Simulation summary

IrCoTi₂Sb₂ (#115) by PET-OMat-S (machine-learned potential) => volume 18.4 Å³/atom
ScCsCl₃ (#221) by GGA-PBEsol => volume 26.1 Å³/atom; vs expt.: ScCsCl3 (P63/mmc): volume = 28.28 Å³/atom (diffraction)
Ga₂AlInSb₄ (#25) by GGA-PBE => volume 31.6 Å³/atom
TiHfSbP (#186) by PET-OMat-S (machine-learned potential) => volume 19.5 Å³/atom
ScYN₂ (#123) by PET-MAD-S 1.6 (machine-learned potential) => volume 13.1 Å³/atom
Ge₃Si (#160) by PBEsol+D3(BJ)-ATM => volume 21.5 Å³/atom
Hg₂Cd₃SeTe₄ (#119) by r2SCAN meta-GGA => volume 34.0 Å³/atom
Pb₂Sn₂SSe₂Te (#47) by DFT-LDA => volume 26.9 Å³/atom